optB86b-vdW predicts that LaTiNi2 (Amm2) has a calculated band gap E_g of 0.0 eV.
r²SCAN gives Mo4W5 (P-3m1) a lowest optical phonon frequency at Γ (imaginary shown as negative) of 120.3 cm⁻¹.
Stillinger-Weber (force field) gives Cd2HgZnS4 (R3m) (uniaxially strained by +3% along [1-100]) a mean atomic volume of 24 Å^3/atom.
PET-OMAD-S (machine-learned potential) predicts that MgIn2Te4 (I4/m) has a ΔH_f of -0.4 eV per atom.
HSE06 gives KBrCl2 (R-3m) a ΔH_f of -1.1 eV per atom.
HSE12 predicts that Ir2In2B (Immm) (at p = 4.5 GPa) has a calculated band gap E_g of 0.0 eV.
r²SCAN predicts that ordered Ba0.25Sr0.75Al2 (P3m1) has a phonon-limited basal-plane resistivity at 300 K of 29.35 μΩ-cm, a ρ_c (phonon-limited, 300 K) of 44.73 μΩ-cm, an electron-phonon interaction constant lambda of 0.497 and a mean free path l_e of conduction electrons at 300 K of 5.894 nm.
HSE06 predicts that RbSiH2 (C2) ((100)-plane biaxial strain: -1%) has a calculated band gap E_g of 2.9 eV.
GW (G0W0 from HSE06) predicts that CsBr (P63/mmc) (starting from the wurtzite structure) has a calculated band gap E_g of 7.0 eV. As measured, CsBr (Pm-3m) has a band gap of 7.3 eV.
GFN1-xTB (tight binding) predicts that B3N2As (I-4m2) (uniaxially strained by +1.5% along [110]) has a calculated minimum vertical band gap of 3.330 eV.
PBEsol gives AgAuAs2O4 (Pm) a one-third of the trace of the high-frequency dielectric tensor of 7.254 and an orientationally averaged refractive index in the long-wavelength limit of 2.693.
GAM gives Cd3HgTe4 (P-43m) a lowest optical phonon frequency at Γ (imaginary shown as negative) of 27.34 cm⁻¹.
r²SCAN+SOC predicts that CdZnSn2Bi4 (I-4) (at p = 4.5 GPa) has a calculated band gap E_g of 0.0 eV.
r²SCAN gives BeCdSeTe (Pmm2) a longest Te bond length in the first coordination shell of 2.467 Å.
LDA predicts that Nb2C (P-3m1) has a N(E) within ~0.4 eV of E_F of 0.526 states/eV per atom.
r²SCAN predicts that Ag4Ti2S2Te3Se (P1) has a lowest optical phonon frequency at Γ (imaginary shown as negative) of 22.87 cm⁻¹.
TPSS predicts that fluorite-type PtAl2 (Fm-3m) has a mean atomic volume of 17 Å^3/atom. Measurements on it find a volume of 17.20 Å³/atom (diffraction).
r²SCAN predicts that Mn5Fe3 (R32) (remark: doubtful) has a mass density of 7.073 g/cm3, an average nearest-neighbor distance of 2.417 Å, a cell length a of 6.644 Å, a lattice parameter c of 8.148 Å, an average distance from Mn to its 12 nearest neighbors of 2.674 Å and an average distance from Fe to its 12 nearest neighbors of 2.700 Å.
r²SCAN+D3(BJ)-ATM gives CsKGaCl5 (Imm2) (remark: doubtful: the cell and its end members may not have kept one structure) a mixing enthalpy with respect to I4mm Cs2GaCl5 and I4mm K2GaCl5 of 9.694 meV atom⁻¹.
HSE06 predicts that ReAlSn (P4/nmm) has a calculated band gap E_g of 0.7 eV.
rVV10 gives TlVF6 (R-3m) a calculated band gap E_g of 1.7 eV.
PBEsol gives CdHg2Zn2Te5 (Imm2) (remark: doubtful: the gap is so narrow that the bands may be crossed or inverted) a calculated minimum vertical band gap of 0.101 eV.
PBEsol predicts that Sr3Ag2Zn2P4 (P-3m1) has an elastic stiffness constant C33 of 98.13 GPa, an elastic stiffness constant C44 of 35.81 GPa, a polycrystalline Poisson's ratio ν (Hill average) of 0.251, a longitudinal wave speed c_L in a polycrystal of 4.811 km s⁻¹, a transverse wave speed c_T in a polycrystalline solid of 2.774 km s⁻¹ and a Debye temperature from elastic wave velocities of 329.5 K.
PBEsol gives NbMoPt4 (Pmmm) a mean atomic volume of 15 Å^3/atom.